We ran PET-MAD-S 1.6 (machine-learned potential) on rhombohedral Al₅P₃BiSb [R3m, rhombohedral] ([1-100]–[0001] shear strain: +3.6%) and found that its lowest zone-center optical phonon frequency (negative if imaginary) is 33.64 cm⁻¹. When YRhC2 [C2] is calculated with SG4, the theoretical bandgap energy is 0.00 eV. When tetragonal Pb₃BeN₂O [P4/mmm, tetragonal] is calculated with r2SCAN (remark: doubtful), the formation energy from the elements is -0.07 eV/atom. We ran HSE06 on tetragonal ZrNbSb [I4/mmm, tetragonal] ((100) in-plane biaxial strain of -1%) and found that its theoretical bandgap energy is 0.00 eV. We ran HSE06+D3 on ZrS2 [P63mc] (+1.2% uniaxial strain along [0001]) and found that its unit-cell parameter a is 3.661 Å, its unit-cell parameter c is 12.28 Å, its density ρ is 3.620 g/cm3, its average nearest-neighbour interatomic distance is 2.557 Å, its shortest Zr nearest-neighbour distance is 2.556 Å and its maximum first-shell Zr–neighbour separation r_max is 2.557 Å. Experiment gives unstrained ZrS2 (hexagonal, P-3m1) a density of 3.82 g/cm³ (298 K). We ran HSE06 on tetragonal CaCu₃Ge [P4mm, tetragonal] and found that its theoretical bandgap energy is 0.00 eV. When orthorhombic Cu₂SiS₃ [Cmc2₁, orthorhombic] (uniaxial strain ε = +2% along [100]) is calculated with r2SCAN (remark: without LO-TO splitting), the highest-frequency Γ mode without LO–TO splitting is 545 cm⁻¹. When SrMgCu2 [R3m] is calculated with PBEsol, the lowest zone-center optical phonon frequency (negative if imaginary) is 83.46 cm⁻¹, the ρ_ph(300 K) in the ab plane is 10.96 μΩ·cm, the phonon-limited resistivity along the c axis at 300 K is 23.17 μΩ·cm, the electron-phonon coupling strength λ is 0.324 and the electron mean free path λ (300 K) is 11.73 nm. We ran HSE06 on tetragonal MnTe [P4₂/mnm, tetragonal] (remark: not the ground state) and found that its net magnetic moment μ is 2.50 μB per atom. We ran PET-MAD-S 1.6 (machine-learned potential) on cubic MgHfIrAl [F-43m, cubic] and found that its volume per atom is 16.4 Å³/atom. We ran PBEsol on rhombohedral Ba₂SiAl [R3m, rhombohedral] and found that its density ρ is 3.810 g/cm3, its average nearest-neighbour interatomic distance is 2.956 Å, its unit-cell parameter a is 4.273 Å, its unit-cell parameter c is 27.26 Å and its mean distance between the silicon site and the 3 closest atoms is 2.467 Å. When rhombohedral NaRhSSe [R3m, rhombohedral] is calculated with r2SCAN, the density ρ is 5.126 g/cm3, the average nearest-neighbour interatomic distance is 2.545 Å, the unit-cell parameter a is 3.685 Å, the unit-cell parameter c is 19.58 Å and the mean distance between the rhodium site and the 6 closest atoms is 2.461 Å. We ran LDA on trigonal PtZrSe₃Te [P3m1, trigonal] and found that its volume per atom is 22.3 Å³/atom. When monoclinic Mg₂Ta₂O₇ [C2/m, monoclinic] is calculated with HSE03+SOC, the theoretical minimum direct band gap is 5.528 eV. We ran r2SCAN on trigonal ZnTiN₂ [P3m1, trigonal] and found that its formation energy from the elements is -1.06 eV/atom. We ran PBEsol on cubic Zr₃N₄ (+2% biaxial strain in (001), no Poisson relaxation) and found that its lowest zone-center optical phonon frequency (negative if imaginary) is 121.2 cm⁻¹. When HfIr3 [Pm-3m] is calculated with r2SCAN, the unit-cell parameter a is 3.942 Å, the density ρ is 20.47 g/cm3, the average nearest-neighbour interatomic distance is 2.787 Å and the average distance between Hf and its 12 nearest neighbours is 2.787 Å. When it is measured, a = 3.933 Å. We ran r²SCAN+D3(BJ) on trigonal Sn₃S₅Se [P31m, trigonal] ((0001) in-plane biaxial strain of -0.75%) and found that its unit-cell parameter a is 6.336 Å, its unit-cell parameter c is 6.051 Å, its density ρ is 4.699 g/cm3, its average nearest-neighbour interatomic distance is 2.571 Å, its shortest Sn nearest-neighbour distance is 2.558 Å and its maximum first-shell Sn–neighbour separation r_max is 2.674 Å. When tetragonal Co₂B [I4/mcm, tetragonal] is calculated with MS-B86bl, the near-Fermi-level density of states (DOS, window half-width ≈ 0.4 eV) is 0.662 states/eV per atom, the spin polarization P close to the Fermi level is -47.03 % and the largest on-site spin moment is 1.316 Bohr magnetons. In experiments on it, the ordered moment is 0.81 μB (single crystal, for Co, magnetometry). When orthorhombic ordered InAs₀.₇₅Sb₀.₂₅ [Amm2, orthorhombic] is calculated with PET-MAD-S 1.6 (machine-learned potential) (remark: metallic, and in good metals electrons carry most of the heat; the lattice part leaves out scattering by electrons, so may be too high), the mean phonon thermal conductivity κ_ph at a temperature of 300 K is 11.72 W/(m K) and the direction-averaged lattice contribution to the thermal conductivity at 300 K with every element isotopically pure is 11.76 W/(m K). We ran r2SCAN on rhombohedral ordered Mg₀.₅Cd₀.₅Se [R3m, rhombohedral] (uniaxial strain ε = -2.4% along [0001]) and found that its volume per atom is 27.2 Å³/atom. We ran LAK on tetragonal ordered MgSn₀.₅Si₀.₅As₂ [I-4, tetragonal] and found that its electron band mass is 0.14 m_0. We ran PBEsol on orthorhombic IrGaS [Pmn2₁, orthorhombic] and found that its electron band mass is 0.54 m_0. When CsSrScI6 [P312] is calculated with PBEsol, the elastic stiffness coefficient c33 is 7.36 GPa, the elastic stiffness coefficient c44 is 4.15 GPa, the ν (Hill average) is 0.367, the longitudinal acoustic velocity (polycrystalline average) is 1.785 km/s, the polycrystalline shear wave velocity is 0.819 km/s and the elastic-constant Debye temperature T_D is 74.43 K. When tetragonal LaSc₂Mg₃ [P4/mmm, tetragonal] is calculated with PET-OMat-S (machine-learned potential) (remark: doubtful: it relaxed to a cell whose proportions differ from the given one's by over 8%), the formation energy from the elements is -0.04 eV/atom. We ran PBEsol on tetragonal Ca₃PdAg₂ [P4/mmm, tetragonal] and found that its ρ_0 × λ (∥ c) is 13.67 10⁻¹⁶ Ω m², its ν (Hill average) is 0.303, its longitudinal acoustic velocity (polycrystalline average) is 3.802 km/s, its polycrystalline shear wave velocity is 2.020 km/s and its elastic-constant Debye temperature T_D is 236.2 K. We ran r2SCAN on HfSi2GeS8 [Cmm2] (remark: doubtful: the result may have an error that comes from the set-up or the analysis) and found that its S-site bond distance averaged over the first neighbor shell is 2.443 Å. We ran PBEsol on In4PAsSb2 [Pmm2] (+1% biaxial strain in the (001) plane, other dimensions held) (remark: without LO-TO splitting) and found that its highest-frequency Γ mode without LO–TO splitting is 271 cm⁻¹. When tetragonal SrCaCd [P4/nmm, tetragonal] is calculated with r2SCAN, the formation energy from the elements is -0.23 eV/atom. We ran LDA on tetragonal KLiSe [P4/nmm, tetragonal] and found that its theoretical bandgap energy is 2.68 eV. When cubic LiBa₂NbO₆ [Fm-3m, cubic] is calculated with PBEsol (remark: doubtful: a missing or small moment may come from starting with too little spin, or none), the formation energy from the elements is -2.38 eV/atom. We ran PBEsol on cubic RhSn₂ [Fm-3m, cubic] ((001) in-plane biaxial strain of +1%) and found that its lowest zone-center optical phonon frequency (negative if imaginary) is 136.7 cm⁻¹.